Computed values

Q: What does MACE-MPA-0 (machine-learned potential) give for yttrium niobate [I41/amd]?
A: The volume is 15.2 Å³/atom.
As measured, YNbO4 (C2/c) has a volume of 12.36 Å³/atom (diffraction).

Task: estimate the PET-OMat-S (machine-learned potential) result for magnesium molybdate [P4/nbm].
Answer: volume 11.1 Å³/atom
Measurements on MgMoO4 (C2/m) find a volume of 13.23 Å³/atom (293 K, diffraction).

Task: estimate the PET-OMat-S (machine-learned potential) result for wurtzite cadmium oxide [P63mc] (+1% uniaxial strain along [11-20]).
Answer: volume 17.1 Å³/atom
In the lab, unstrained CdO (Fm-3m) shows a volume of 12.94 Å³/atom (diffraction).

Task: estimate the OFR2 result for CrFe3Te4 [P-43m] (remark: doubtful).
Answer: volume 24.7 Å³/atom

Task: estimate the r2SCAN+D3(BJ) result for C4H12F4O2Se2Sn2 [P-1].
Answer: volume 11.8 Å³/atom

Task: estimate the DFT (LDA) result for Al5RhZr [P4/mmm] (-0.8% biaxial strain in the (100) plane).
Answer: volume 16.2 Å³/atom

Q: What does revTPSS give for GeSiTaZr [Pmmm]?
A: The volume is 17.0 Å³/atom.

Task: estimate the SevenNet-0 (machine-learned potential) result for AuCoMg4Rh2 [R-3m].
Answer: volume 15.5 Å³/atom

Q: What does DFT-PBEsol give for GeHg2P4Si [I-4]?
A: The volume is 21.7 Å³/atom.

Task: estimate the DFT-PBEsol result for Ge2InO7Sc [C2] (C2 order with 100% unlike pairs).
Answer: volume 12.7 Å³/atom

Q: What does DFT-r2SCAN give for Au3Mn2Ni3 [Pmmm]?
A: The volume is 14.0 Å³/atom.

Task: estimate the DFT-PBEsol result for AlGaP2 [P3m1].
Answer: volume 20.3 Å³/atom

Task: estimate the DFT-PBEsol result for NbCu4 [I4/m].
Answer: volume 12.7 Å³/atom

Q: What does DFT-PBEsol give for Zr2PtCo [P21/m]?
A: The volume is 17.3 Å³/atom.

Task: estimate the PET-OMAD-S (machine-learned potential) result for As5Cu4Y2 [I4/mmm].
Answer: volume 17.2 Å³/atom

Task: estimate the DFT-HSE06 result for As2Ba3BiNa3 [P-62m] (at 3 GPa).
Answer: volume 29.6 Å³/atom